| compound | space group | system | method | remark | result | observed |
|---|---|---|---|---|---|---|
| Hf4CuZn | P4/mmm | - | LDA | - | near-Fermi-level density of states (DOS, window half-width ≈ 0.2 eV) 0.755 states/eV per atom | - |
| N2Ta3Ti | P3m1, trigonal | - | r²SCAN | - | calculated E_gap 0.0 eV | - |
| InO2Pd | P63/mmc, hexagonal | - | PBEsol+DMFT | - | largest lasting magnetic moment of any d shell in the paramagnetic regime 0.132 μB; largest unscreened (instantaneous) d-shell local moment 0.894 μB; m*/m_band 1.498 | - |
| Ti6C5 | C2/m | - | GGA-PBEsol | - | near-Fermi-level density of states (DOS, window half-width ≈ 0.4 eV) 0.302 states/eV per atom; Voigt–Reuss–Hill shear modulus 172.5 GPa; Young's modulus (Voigt–Reuss–Hill average) 410.1 GPa; Poisson's ratio (Voigt–Reuss–Hill average) 0.189; longitudinal sound speed in the polycrystalline material 9.640 km s⁻¹; S-wave velocity of the polycrystalline material 5.972 km s⁻¹ | - |
| RbScTe2 | P-3m1, trigonal | - | GGA-PBEsol | - | atomic volume 33 Å3/atom | - |
| AuBa2CuO4 | P4/mmm, tetragonal | ε_biax = -1% in the (100) plane | HSE | without LO-TO splitting | highest-frequency Γ mode without LO–TO splitting 632 cm^-1 | - |
| OS2Sr3 | P-3m1, trigonal | - | LDA | without LO-TO splitting | highest-frequency Γ mode without LO–TO splitting 343 cm^-1 | - |
| As2OSSe | P1, triclinic | - | HSE | - | ΔEf -0.5 eV atom⁻¹ | - |
| Br3Si | R-3, rhombohedral | pressurized to 3 GPa | HSE06+D3 | - | a 6.256 Å; c lattice constant 20.16 Å; mass density 3.905 g/cm³; avg. NN distance rNN 2.184 Å; shortest bond length from Br to its first coordination sphere 2.184 Å; longest Br–X distance (X = first-shell neighbor) 2.184 Å | - |
| PdIn3Zn4 | P4/mmm | - | WC | - | near-Fermi-level density of states (DOS, window half-width ≈ 0.2 eV) 0.328 states/eV per atom | - |
| Ag2CdGeSeTe3 | Cm, monoclinic | uniaxial strain ε = -1% along [100] | GGA-PBEsol | without LO-TO splitting | highest-frequency Γ mode without LO–TO splitting 237 cm^-1 | - |
| CaVSb2 | R3m | - | GGA-PBEsol | doubtful: it relaxed to a cell whose proportions differ from the given one's by over 8% | atomic volume 25 Å3/atom | - |
| CdHg2S3 | I-4m2 | - | GGA-PBEsol | - | bulk modulus B 61 GPa | - |
| CaGaPO | P3m1 | - | PBEsol+D3 | - | atomic volume 18 Å3/atom | - |
| Se5Sn3Te | R3, rhombohedral | ε_biax = +0.75% in the (0001) plane | r2SCAN+rVV10 | without LO-TO splitting | highest-frequency Γ mode without LO–TO splitting 237 cm^-1 | - |
| In3GaAs2Sb2 | C2/m | - | GGA-PBEsol | - | ΘD (elastic) 206.3 K | - |
| RhTiZr2 | P4/mmm, tetragonal | - | r²SCAN | - | near-Fermi-level density of states (DOS, window half-width ≈ 0.2 eV) 1.233 states/eV per atom; average band velocity magnitude at EF 2.635 10⁵ m/s; Drude plasma energy ħω_p averaged over directions 3.968 eV; in-plane Drude plasma frequency 4.211 eV; c-axis unscreened plasma energy 3.430 eV; direction-averaged ρλ 9.610 10⁻¹⁶ Ω m² | - |
| Al2As3In3P2 | R3m, rhombohedral | ε_biax = -0.5% in the (0001) plane | r²SCAN | - | strain energy Es 0.576 meV/atom; average in-plane stress (tensile positive) -0.741 GPa | - |
| C4NbTa2V | Cmmm, orthorhombic | - | r²SCAN | - | atomic volume 11 Å3/atom | - |
| BaScLiSSe2 | Cmcm | +1% biaxial strain in the (100) plane | HISS | - | calculated lowest direct band-gap energy E_dir 2.812 eV; strain energy Es 1.617 meV/atom; average in-plane stress (tensile positive) 1.097 GPa | - |
| tetrataenite (FeNi) | - | +1.2% shear deformation between [001] and [100] | r²SCAN | - | calculated E_gap 0.0 eV | - |
| 1T-PtSe2 | P-3m1 | +1% uniaxial strain along [11-20] | HSE12s+SOC | - | calculated E_gap 0.0 eV | PtSe2 (1T, P-3m1): band gap = 0.62 eV (film, bilayer, scanning tunneling spectroscopy) |
| zincblende MgTe | - | - | HSE | - | calculated E_gap 3.3 eV | band gap = 3.5 eV (quoted in the Experimental column of Table 1) |
| SSeTlY | P-6m2, hexagonal | uniaxial strain ε = -3.6% along [0001] | r²SCAN | - | mean ε_trans 1.024 % | - |
| V3Ru | Pm-3n | - | r²SCAN | - | mass density 7.873 g/cm³; avg. NN distance rNN 2.445 Å; a 4.749 Å; ⟨d⟩ from the V site to its 14 NNs 2.760 Å | - |
| AsLaTa | P4/nmm, tetragonal | - | r²SCAN | - | atomic volume 23 Å3/atom | - |
| HP3-S2Si | - | - | r²SCAN | - | direction-averaged lattice contribution to the thermal conductivity at room temperature 14.61 W/(m·K); lattice thermal conductivity perpendicular to the c axis at room temperature 13.09 W/(m·K); directionally averaged lattice thermal conductivity at room temperature without isotope scattering 14.87 W/(m·K) | - |
| Ag6Ca3MgSc2 | I4mm, tetragonal | - | GAM | - | atomic volume 24 Å3/atom | - |
| AlCdInO4 | Imma, orthorhombic | - | r2SCAN+D3(BJ)-ATM | - | atomic volume 12 Å3/atom | - |
| Ba2SrIn2AsP3 | Cm | - | GGA-PBEsol | - | atomic volume 28 Å3/atom | - |
| HfMn3P2 | I4mm, tetragonal | fixed HfTi3P2 cell | MACE-MPA-0 (machine-learned potential) | without LO-TO splitting | highest-frequency Γ mode without LO–TO splitting 283 cm^-1 | - |
| LaTiNi2 | Amm2 | - | MACE-MPA-0 (machine-learned potential) | doubtful: it relaxed to a cell whose proportions differ from the given one's by over 8% | Voigt–Reuss–Hill shear modulus 18.88 GPa; Young's modulus (Voigt–Reuss–Hill average) 51.73 GPa; Poisson's ratio (Voigt–Reuss–Hill average) 0.370; longitudinal sound speed in the polycrystalline material 3.675 km s⁻¹; S-wave velocity of the polycrystalline material 1.670 km s⁻¹; ΘD (elastic) 211.3 K | - |